Within PBE+D3(BJ), GaBP2 (R3m) (remark: doubtful: it includes the strain energy of another functional's geometry) is found to have a formation energy of -0.16 eV per atom.

AgIn (P-6m2, #187) (+2.25% uniaxial deformation along [11-20]) was studied in RPBE (remark: without LO-TO splitting), where its highest zone-center phonon frequency equals 137 cm⁻¹.

Sc6Al2CN (Fm-3m) was studied in PET-OMat-S (machine-learned potential), where its shear modulus (Hill average) equals 84.92 GPa, its Young's modulus (Hill average) equals 199.0 GPa, its elastic constant C11 equals 217.4 GPa, its elastic constant C12 equals 42.90 GPa and its elastic constant C44 equals 83.39 GPa.

Au3In2Sb (C2/m, #12) was studied in PET-OMAD-S (machine-learned potential) (remark: without LO-TO splitting), where its highest zone-center phonon frequency equals 137 cm⁻¹.

MoSiC2 (P-4m2, #115) was studied in DFT-LDA, where its bulk modulus equals 223 GPa.

tetragonal BaNi2As2 (at a pressure of 8 GPa) was studied in GGA-PBEsol, where its lattice constant a equals 4.032 Å, its lattice constant c equals 10.89 Å, its density equals 7.590 g/cm³, its mean distance to the nearest neighbour equals 2.500 Å, its shortest distance from Ba to its first shell of neighbours equals 3.269 Å and its longest distance from Ba to its first shell of neighbours equals 3.388 Å. In the lab, BaNi2As2 (I4/mmm) at ambient pressure shows a = 4.144, c = 11.633 Å (powder XRD).

Within PET-OMAD-S (machine-learned potential), GaInP2 (P3m1) is found to have a volume of 22.8 Å³ per atom.

Hf6C5 (C2/m) was studied in GGA-PBE, where its density of states within about 0.4 eV of the Fermi level equals 0.225 states/eV per atom.

Within HSE, In5Cl9 (R-3c) (-2.4% biaxial strain in the (0001) plane) (remark: doubtful: the k-points may have missed a band edge, or a crossing of bands) is found to have a theoretical band gap of 3.66 eV.

Within revTPSS, ordered Mg0.5Zn0.5O (R-3m, #166) (under biaxial strain of +0.75% in the (0001) plane) is found to have a theoretical smallest direct gap of 2.665 eV. As measured, Mg0.5Zn0.5O (alloy, P63mc) has a band gap of 4.5 eV (film).

Cd2ZnF6 (Immm, #71) (at a pressure of 3 GPa) was studied in GGA-PBE, where its theoretical band gap equals 3.10 eV.

GeSc2Se2Te2 (Imm2, #44) (-3.6% strain along [001], no Poisson relaxation) was studied in PET-OMAD-S (machine-learned potential), where its energy relative to the unstrained cell equals 15.37 meV/atom and its uniaxial stress, positive in tension equals -5.716 GPa.

Within r²SCAN, ordered W0.5Mo0.5O3 (P2_1, #4) (remark: doubtful) is found to have a mean electron effective mass of 0.58 electron masses.

Within GGA-PBEsol, ordered Ba0.5Sr0.5ZrO3 (P4/mmm, #123) (remark: doubtful) is found to have a hole mass (harmonic mean over directions) of 1.225 m_e.

ordered Ta0.5Nb0.5O2 (Cmmm, #65) was studied in GGA-PBEsol, where its density of states within about 0.2 eV of the Fermi level equals 0.481 states/eV per atom, its shear modulus (Hill average) equals 102.1 GPa, its Young's modulus (Hill average) equals 270.9 GPa, its Poisson's ratio (Hill average) equals 0.326, its longitudinal speed of sound in a polycrystal equals 7.032 km/s and its transverse speed of sound in a polycrystal equals 3.570 km/s.

Within PET-OMAD-S (machine-learned potential), ordered Sc0.4Ga0.2Al0.4N (R3m, #160) is found to have a formation energy of -1.32 eV per atom.

ordered In0.75Ga0.25Te0.5Se0.5 (P3m1, #156) was studied in PBE+D3(BJ), where its bulk modulus equals 26 GPa.

monoclinic Ag2Te (under biaxial strain of +0.75% in the (001) plane) was studied in r²SCAN, where its density of states within about 0.4 eV of the Fermi level equals 0.134 states/eV per atom, its energy relative to the unstrained cell equals 0.588 meV/atom and its mean in-plane stress, positive in tension equals 0.546 GPa.

RuCoPdSi6 (I4mm, #107) was studied in GGA-PBE, where its volume equals 14.7 Å³ per atom.

Within WC, ordered CoGa0.5Al0.5 (P4/mmm, #123) is found to have a density of states within about 0.2 eV of the Fermi level of 0.535 states/eV per atom and a mean Fermi velocity of 2.534 10⁵ m/s.

ZrPdSi4 (Amm2, #38) was studied in GGA-PBE, where its density of states within about 0.2 eV of the Fermi level equals 0.508 states/eV per atom.

A two-dimensional structure of AuAlSe2 (biaxial strain ε∥ = +3%) was studied in PBE0@PBE, where its theoretical smallest direct gap equals 2.160 eV.

ordered AlP0.2As0.8 (R3m, #160) was studied in vdW-DF-cx, where its hole mass (harmonic mean over directions) equals 0.262 m_e.

Mn3GeC2 (P6_3/mmc, #194) was studied in GGA-PBE, where its formation energy equals 0.03 eV per atom.

Within GGA-PBE, BaCl2 (Fm-3m, #225) (using the SrCl2 cell parameters) is found to have a Poisson's ratio (Hill average) of 0.385, a longitudinal speed of sound in a polycrystal of 4.282 km/s, a transverse speed of sound in a polycrystal of 1.850 km/s and an elastic Debye temperature of 202.2 K.

Ge2ZrSnO6 (R3m) (+1% biaxial strain in the (10-10) plane) was studied in DFT-LDA, where its volume equals 13.8 Å³ per atom.

Within GGA-PBEsol, ordered Ge0.5Sn0.25Si0.25O2 (Immm, #71) (under biaxial strain of -0.8% in the (010) plane) is found to have a lattice constant a of 5.803 Å, a lattice constant b of 6.277 Å, a lattice constant c of 6.336 Å, a density of 6.045 g/cm³, a mean distance to the nearest neighbour of 1.842 Å and a shortest distance from Sn to its first shell of neighbours of 1.985 Å.

MgTi2O4 (I4/mmm) was studied in GGA-PBEsol (remark: doubtful: it includes the strain energy of another functional's geometry), where its formation energy equals -2.30 eV per atom.

auricupride (AuCu3) (+1% uniaxial deformation along [001]) was studied in EAM (force field), where its lowest optical phonon at the zone centre (negative if imaginary) equals 120.0 cm⁻¹.

ordered RuGe0.25Si0.75 (R3, #146) was studied in PET-OMat-S (machine-learned potential), where its bulk modulus equals 187 GPa.

wurtzite MgS (P6_3mc, #186) was studied in GGA-PBEsol, where its volume equals 22.5 Å³ per atom. When MgS (Fm-3m) is measured, the volume is 17.61 Å³/atom (diffraction).

ordered Na0.5Li0.5BiO3 (R3, #146) was studied in GGA-PBEsol, where its density equals 7.164 g/cm³, its mean distance to the nearest neighbour equals 2.113 Å, its lattice constant a equals 5.529 Å, its lattice constant c equals 14.29 Å and its mean distance from the Bi site to its 6 nearest neighbours equals 2.128 Å.